{"formula": "Ba2In3GaO8", "sg": "R-3m", "xc": "MACE-MPA-0 (machine-learned potential)", "shear modulus (Hill average) [GPa]": 25.80, "Young's modulus (Hill average) [GPa]": 71.23, "highest zone-centre vibration of the computed cell [cm⁻¹]": 561.7, "Poisson's ratio (Hill average)": 0.380, "longitudinal speed of sound in a polycrystal [km/s]": 4.721, "transverse speed of sound in a polycrystal [km/s]": 2.075}
{"formula": "HfZrNb2N4", "sg": "C2/m, no. 12", "case": "F_N defect (next to 2 Hf, 3 Nb and 1 Zr), 4.17% F-doped", "xc": "r²SCAN+D3(BJ)+SOC", "density of states within about 0.4 eV of the Fermi level [states/eV per atom]": 0.276}
{"formula": "ε-titanium(II) oxide", "case": "Pt_Ti defect (6-fold site), substituted fraction x = 1/18", "xc": "PBEsol", "density of states within about 0.4 eV of the Fermi level [states/eV per atom]": 0.244}
{"formula": "rocksalt lead monotelluride", "case": "Ta_Pb defect, substituted fraction x = 1/16", "xc": "AM05", "remark": "doubtful: the moment doesn't fit the electron count, so bands are partly filled on this k-mesh", "calculated widest gap near the Fermi level [eV]": 0.974, "calculated gap between filled and empty levels [eV]": 0.000, "experiment": "undoped PbTe (rock salt, Fm-3m): band gap = 0.19 eV (4 K, earlier experiment)"}
{"formula": "NbAu2Zn3", "sg": "P4/mmm, no. 123", "case": "neutral V_Nb defect, 24-site supercell, all Δμ = 0 relative to the elemental phases", "xc": "HSE06", "remark": "doubtful: it includes the strain energy of another functional's geometry", "defect formation energy [eV]": 2.0}
{"formula": "Ti3InN", "sg": "C2/m, no. 12", "case": "Si_In defect, substituted fraction x = 1/6", "xc": "r²SCAN+SOC", "density of states within about 0.4 eV of the Fermi level [states/eV per atom]": 0.584}
{"formula": "stannic sulfide", "sg": "I-42d, no. 122", "case": "Bi_Sn defect, substituted fraction x = 1/10", "xc": "PBEsol+D3(BJ)", "net spin moment of the cell [μB]": 1, "largest spin moment on one atom [μB]": 0.116}
{"formula": "Fe2Ir3RhPt3", "sg": "Cm, no. 8", "xc": "PBEsol", "remark": "not the ground state", "mean distance from Ir to its 12 nearest neighbours [Å]": 2.686, "mean distance from Rh to its 12 nearest neighbours [Å]": 2.699}